Task: estimate the PBEsol result for In2Al4Sb3As3 in Cm, #8 (remark: doubtful).
Answer: orientationally averaged effective hole mass (harmonic average) 0.333 m0

Task: estimate the PBEsol result for Pb2MgS2Se in P-3m1, #164 (at the lattice parameters of Pb2CdS2Se).
Answer: average nearest-neighbor distance 2.858 Å and average distance from the Mg site to its 6 nearest neighbors 2.725 Å

Task: estimate the PBEsol result for W2MoO9 in Cmmm (-1% biaxial strain in the (001) plane).
Answer: ΔE vs. the undeformed cell 4.796 meV atom⁻¹ and mean in-plane normal stress in the tension-positive convention -4.782 GPa

Q: What does PBE give for K5NBr2 in P4/mmm, #123 (at the lattice parameters of K5NI2) (remark: doubtful)?
A: The density of states N(E) averaged over approximately EF ± 0.2 eV is 0.251 states/eV per atom.

Q: What does r²SCAN give for PbHg2Zn2S5 in Imm2, #44?
A: The effective mass of electrons is 0.48 m0.

Task: estimate the PBEsol result for Si2GeSn in P-4m2 (-1% biaxial strain in the (001) plane).
Answer: ΔE vs. the undeformed cell 1.921 meV atom⁻¹ and mean in-plane normal stress in the tension-positive convention -1.252 GPa

Task: estimate the LAK result for half-Heusler HfNiPb.
Answer: V/N 20 Å^3/atom

Task: estimate the PET-MAD-S 1.6 (machine-learned potential) result for ZrTa7Si8 in Pmmm, #47 (remark: without LO-TO splitting).
Answer: maximum zone-center phonon frequency (no LO-TO splitting) 428 1/cm

Experimentally, CoFe (Pm-3m) has a volume of 11.66 Å³/atom (diffraction).
Task: estimate the PBEsol result for CoFe in Cmmm, #65.
Answer: V/N 11 Å^3/atom

Task: estimate the PET-MAD-S 1.6 (machine-learned potential) result for α-quartz SiO2 (uniaxial strain ∥ [11-20]: +1%).
Answer: ΔE vs. the undeformed cell 0.315 meV atom⁻¹ and σ_uniaxial (tensile > 0) 0.784 GPa

As measured, unstrained RuSe2 (Pa-3) has an optical gap of 1.0 eV (298 K).
Q: What does PBE+SOC give for RuSe2 in Pnnm, #58 (uniaxial strain ∥ [010]: -1.6%)?
A: The calculated energy gap is 0.6 eV.

Q: What does r²SCAN give for Rb6MnO4 in P63mc, #186 (remark: not the ground state; doubtful: it includes the strain energy of another functional's geometry)?
A: The formation energy per atom is -1.3 eV/atom.

Q: What does PBE give for Ca2TiMoO6 in P4/mmm, #123?
A: The electronic DOS g(EF) is 0.239 states/eV per atom.

Task: estimate the rigid-ion Morse (force field) result for Li2MnO2 in P-3m1, #164 (+1.5% uniaxial deformation along [0001], cell otherwise fixed).
Answer: lowest zone-center optical phonon frequency (negative if imaginary) 204.2 1/cm

Q: What does PBEsol give for Zr2CN in R-3m (-2.25% uniaxial strain along [11-20])?
A: The average Poisson strain is 0.512 %.

Task: estimate the HSE06@PBE result for GeSiO4 in Fmmm, #69.
Answer: calculated minimum direct energy gap 6.099 eV

Q: What does PBEsol give for HgZnTe2 in R-3m, #166?
A: The V/N is 25 Å^3/atom.

Q: What does PBEsol give for ZrPb in Pm-3m (remark: without LO-TO splitting)?
A: The maximum zone-center phonon frequency (no LO-TO splitting) is 148 1/cm.

Q: What does MACE-MPA-0 (machine-learned potential) give for BaSrRuTiO6 in F-43m, #216 (remark: without LO-TO splitting)?
A: The maximum zone-center phonon frequency (no LO-TO splitting) is 719 1/cm.

Q: What does PBE give for Ta3NbCo8 in R3m, #160 (+3% (0001) biaxial strain, out-of-plane dimension fixed)?
A: The average nearest-neighbor distance is 2.527 Å, the minimum distance from Nb to its nearest neighbors is 2.786 Å and the maximum first-shell bond length around niobium is 2.962 Å.

Q: What does PBEsol give for PbCdSeTe in R3m, #160 (at the lattice parameters of HgCdSeTe)?
A: The average nearest-neighbor distance is 2.842 Å and the average distance from the Pb site to its 6 nearest neighbors is 3.017 Å.

Task: estimate the r²SCAN result for HfPtS4 in P2/m.
Answer: effective mass of electrons 0.45 m0

Measurements on ZrN (Fm-3m) find a volume of 11.99 Å³/atom (diffraction).
Task: estimate the SCAN result for ZrN in P63/mmc, #194.
Answer: V/N 12 Å^3/atom

Task: estimate the PBE result for La2CoPtSi2 in Pmmn.
Answer: V/N 21 Å^3/atom

Task: estimate the PET-MAD-S 1.6 (machine-learned potential) result for RbCuAl2O4 in P-6m2, #187 (external pressure of 9 GPa).
Answer: V/N 11 Å^3/atom

Q: What does r²SCAN give for Al3PAs2 in I-4m2, #119?
A: The formation energy per atom is -0.7 eV/atom.

In the lab, SrZrO3 (Pnma) shows a volume of 13.79 Å³/atom (diffraction).
Q: What does revPBE give for cubic SrZrO3 in Pm-3m, #221?
A: The V/N is 15 Å^3/atom.

Q: What does LDA give for Fe3PdPt3Ni5 in Pmmm?
A: The magnetic moment per atom is 1.1 μB/atom.

Q: What does PBE give for Ni3Sn2Sb2 in C2/m, #12?
A: The lattice parameter a is 12.33 Å, the cell parameter along the b axis is 4.095 Å, the lattice parameter c is 5.304 Å, the crystal density is 8.351 g/cm3, the average nearest-neighbor distance is 2.595 Å and the β angle of the conventional unit cell is 102.6 degrees.

Task: estimate the PBE result for Sn3Bi2 in Pn-3m, #224 (at the lattice parameters of Hg3Bi2).
Answer: average nearest-neighbor distance 3.081 Å and average distance from the Sn site to its 4 nearest neighbors 3.081 Å

Task: estimate the PBE result for TbNi4Si in Cmmm.
Answer: V/N 14 Å^3/atom

Task: estimate the optB88-vdW result for SrMg2CaH8 in P-3m1, #164 (remark: doubtful).
Answer: orientationally averaged effective hole mass (harmonic average) 1.716 m0